| formula | space group | case | theory | remark | result | experiment |
|---|---|---|---|---|---|---|
| TlAsO₃ | R3̄ | - | HSE06 with spin-orbit coupling where it matters, at 300 K | - | conduction-band DOS effective mass from HSE06 2.49 mₑ | - |
| Ni₂Sn | P6₃/mmc | - | r²SCAN | - | total magnetic moment per atom 0.00 μB per atom | - |
| Ba₅BiIr₄O₁₈ | P1 | - | r²SCAN | - | volume 15.6 Å^3/atom | - |
| scheelite-type zirconium germanate | - | - | r2SCAN+rVV10 | - | bulk modulus 234 GPa | bulk modulus = 238 GPa (high-pressure angle-dispersive powder X-ray diffraction) |
| Sb₃AsS₆ | Pmc2₁ | temperature: 300, carriers: electrons, doping: 19 | AMSET in r2SCAN with spin-orbit coupling | - | AMSET-calculated electron mobility μe at 300 K 31 cm² V⁻¹ s⁻¹; Seebeck coefficient calculated with AMSET at 300 K and an electron concentration of 10¹⁹ cm⁻³ -224 uV/K; AMSET power factor at 300 K and optimal electron doping 6.0 μW/(cm K²) | - |
| Rh₃Al₅ | Cmmm | - | r2SCAN, from the Fermi surface | - | mean plasma frequency 4.66 eV | - |
| ZnB₂C₈N₈ (zinc tetracyanoborate) | P3̄m1 | - | HSE | - | calculated minimum direct energy gap 7.50 eV | - |
| α-silver gallium oxide | - | - | r²SCAN | - | ρ_calc 7.24 g cm⁻³; formation energy with respect to competing phases -65 meV per atom; cohesive energy per atom 4.24 eV/atom | - |
| LiAg₃In | P2₁/m | - | r²SCAN | - | bulk modulus 75 GPa | - |
| InMo₃Te₃ | P6₃/m | - | r2SCAN+rVV10 | - | modulus of rigidity (G) 25 GPa; Young's modulus E 63 GPa | - |
| Nb3Mo7 | C2/m | (31-2) surface | RPBE | on (31−2), next to Mo and Nb | dissociation barrier of adsorbed N₂ (RPBE) 0.90 eV; RPBE energy of N₂ fragments coadsorbed on neighboring sites -3.18 eV | - |
| Ir₆ZnGa₅ | Immm | - | r²SCAN | - | volume 13.7 Å^3/atom | - |
| Al2SiTe | I-42d | - | HSEsol | - | calculated minimum direct energy gap 1.49 eV; calculated band gap with SOC 1.36 eV; ρ_calc 3.36 g cm⁻³; formation energy with respect to competing phases 41 meV per atom | - |
| Sc₉N₅ | Cm | spin polarisation off | r²SCAN | - | ρ_calc 3.67 g cm⁻³; cohesive energy per atom 5.80 eV/atom; total DOS at the Fermi energy 0.595 per eV per atom | - |
| KZnPO₄ (potassium zinc phosphate) | P2₁ | - | r²SCAN | - | total magnetic moment per atom 0.00 μB per atom | - |
| rooseveltite (bismuth arsenate) | - | (010) slab | r²SCAN | - | surface energy 0.51 J/m2 | - |
| Ca₃Cu₃Ga₈ | Immm | (123) slab | r²SCAN | - | surface energy 0.98 J/m2 | - |
| SrZnAsF | P4/nmm | - | r²SCAN | - | electronic part of the relative permittivity at the r²SCAN level 6.85 | - |
| bct triiron boride | - | - | r²SCAN | - | ρ_calc 7.53 g cm⁻³; formation energy with respect to competing phases 37 meV per atom; cohesive energy per atom 5.19 eV/atom; total DOS at the Fermi energy 0.50 per eV per atom | density = 7.3 g/cm³ (tetragonal, theoretical density) |
| gamma-CuI | F-43m | - | r2SCAN+rVV10 | - | modulus of rigidity (G) 15 GPa; Young's modulus E 42 GPa | - |
| Sr15CaSn16O48 | I-42m | - | HSE | - | volume 13.2 Å^3/atom | - |
| Sc₂NbNi₉ | P4/mmm | - | r²SCAN | - | bulk modulus 181 GPa | - |
| V₃CSe | Cmcm | - | r²SCAN | the magnetic order is undecided | total magnetic moment per atom 0.18 μB per atom | - |
| holmium orthoferrite (HoFeO₃) | - | - | r2SCAN+U | 4f moments left out | maximum on-site magnetic moment 3.93 Bohr magnetons; saturation magnetic polarisation Js 0.00 T; energetic preference for ferromagnetism over the lowest-lying alternative ordering -205 meV per magnetic atom | ordered moment = 7.5 μB (for Ho, 1.25 K, neutron powder diffraction), saturation magnetisation = 0.0091 T (orthoferrite, weak net moment) |